DFT results

Cu3Al3SiSe8 (P-4) by r2SCAN -> E_f -0.71 eV per atom
MoReTe4 (P-6m2) by rev-vdW-DF2 -> E_f -0.01 eV per atom
CuCdAlSe3 (copper cadmium aluminum selenide) (Cm) by LDA (remark: doubtful: it includes the strain energy of another functional's geometry) -> E_f -0.56 eV per atom
LuCuO2 (lutetium copper oxide) (R-3m) by r2SCAN -> E_f -2.58 eV per atom
MgGaScSe2STe (P1) by r2SCAN -> E_f -1.17 eV per atom
Mg2PbSnTe4 (magnesium lead tin telluride) (P2/m) by PET-OMat-S (machine-learned potential) -> E_f -0.57 eV per atom
BeMg2Se2Te (P3m1) by PBEsol -> E_f -0.91 eV per atom
intermetallic YPd2Bi (Pm-3m) by r2SCAN -> E_f -0.65 eV per atom
PbSnO3 (I4/mcm) by GAM -> E_f -1.25 eV per atom
L10 TiAl by HSE06 -> E_f -0.46 eV per atom [experiment: formation enthalpy = -72.7 kJ/mol]
Hf2N2Se (P-3m1) by PBEsol -> E_f -1.72 eV per atom
intermetallic Co4CuIn (F-43m) by HSE06 (remark: doubtful: it includes the strain energy of another functional's geometry) -> E_f 0.08 eV per atom